AM05 run on KNi2Se2 [I4/mmm] finished: density of states N(E) averaged over approximately EF ± 0.2 eV = 1.110 states/eV per atom
r2SCAN+rVV10 run on ordered Ge0.1Si0.9 [R3m, No. 160] finished: calculated Eg (direct) = 1.638 eV
DFT-PBE run on Be2TiGeO6 [R3, No. 146] finished: directional harmonic mean hole mass ⟨1/mh*⟩⁻¹ = 2.509 m_0
PET-OMat-S (machine-learned potential) run on Ga2S2Te [I4/mmm, No. 139] (remark: without LO-TO splitting) finished: highest Γ-point phonon frequency = 229 1/cm
GFN1-xTB (tight binding) run on 14H-silicon carbide finished: mean atomic volume = 11.3 Å3/atom [observed: volume 10.35 Å³/atom (diffraction)]
PBE+U run on LaV2PbO6 [Cmmm, No. 65] finished: largest on-site spin moment = 1.470 Bohr magnetons
DFT-r2SCAN run on A15 Nb3Ir, -1.2% biaxial strain in the (001) plane finished: calculated density = 11.67 g/cc, mean nearest-neighbour (NN) spacing = 2.629 Å, shortest Ir–X distance (X in the first shell) = 2.843 Å, distance from iridium to the furthest atom in its first coordination sphere = 2.886 Å, lattice strain perpendicular to the (001) planes = 0.705 % [observed: unstrained Nb3Ir (Pm-3n): density 11.52 g/cm³]
DFT (LDA) run on GeGaSbTe4, 2D slab (remark: doubtful: the gap is so narrow that the bands may be crossed or inverted) finished: calculated Eg (direct) = 0.449 eV
PET-OMAD-S (machine-learned potential) run on RuP2 (ruthenium diphosphide) [Pnnm, No. 58], on the lattice of RuAs2 finished: isotropic shear modulus μ (Hill approximation) = 92.17 GPa, aggregate Young's modulus Y (VRH) = 208.9 GPa, Poisson's ratio (Hill) = 0.133, polycrystalline longitudinal elastic wave velocity vl = 6.333 km/s, transverse acoustic velocity vT in polycrystalline form = 4.119 km/s, elastic-constant Debye temperature TD = 527.0 K
PET-MAD-S 1.6+D3(BJ) (machine-learned potential) run on Ca2SnZrO6 [Fm-3m], at 10 GPa (remark: without LO-TO splitting) finished: highest Γ-point phonon frequency = 969 1/cm
CHGNet 0.3.0+D3(BJ) (machine-learned potential) run on Y2O2Te (yttrium oxytelluride) [I4/mmm, No. 139], +2% biaxial strain in the (001) plane, other dimensions held finished: total energy per atom referenced to zero strain = 10.10 meV/atom, mean in-plane normal stress in the tension-positive convention = 4.054 GPa
LAK run on Sr3Hf2SnO9 [P4/mmm] finished: directional harmonic mean hole mass ⟨1/mh*⟩⁻¹ = 1.357 m_0
DFT-r2SCAN run on L12-ordered PtFe3 finished: magnetic moment = 2.27 μB per atom [observed: saturation moment per atom 2.15 μB]
DFT (LDA) run on PdNi3Sn4 [Pm, No. 6] (remark: doubtful: it includes the strain energy of another functional's geometry) finished: formation energy = -0.33 eV/atom
MACE-MPA-0 (machine-learned potential) run on Ti2IrCo5 [Amm2, No. 38] finished: B0 = 187 GPa
revTPSS run on ZrAl [P4/mmm, No. 123], +1.6% uniaxial strain along [001], other dimensions held finished: density of states N(E) averaged over approximately EF ± 0.2 eV = 0.747 states/eV per atom, average vF = 4.887 10⁵ m/s, total energy per atom referenced to zero strain = 2.426 meV/atom, σ (uniaxial, tension positive) = 2.415 GPa